DFT results

PET-OMAD-S (machine-learned potential) gives MgCd<sub>2</sub>Se<sub>3</sub> (P-3m1) an average volume per atom of 21.7 A^3/atom.
PET-OMat-S (machine-learned potential) predicts that SrZnGa (P6<sub>3</sub>/mmc) (remark: doubtful: it relaxed to a cell whose proportions differ from the given one's by over 8%) has an average volume per atom of 25.1 A^3/atom.
r2SCAN gives Fe5Co3Pd2 (P4/mmm) an average volume per atom of 12.4 A^3/atom.
SevenNet-0 (machine-learned potential) predicts that CuSbS (Pnma) has an average volume per atom of 22.8 A^3/atom.
PBEsol gives RbTbS<sub>2</sub> (R-3m) an average volume per atom of 26.6 A^3/atom. Experimentally, it has a volume of 27.48 Å³/atom (293 K, diffraction).
MACE-MPA-0 (machine-learned potential) gives La<sub>3</sub>Ag<sub>4</sub>Sn<sub>2</sub>Ge<sub>2</sub> (C2/m) an average volume per atom of 24.0 A^3/atom.
PBEsol gives Sc<sub>2</sub>Co<sub>3</sub>Si (P6<sub>3</sub>/mmc) an average volume per atom of 13.1 A^3/atom. Measurements on it find a volume of 13.96 Å³/atom (diffraction).
PBEsol gives Ba<sub>4</sub>SiGe (R-3m) an average volume per atom of 40.2 A^3/atom.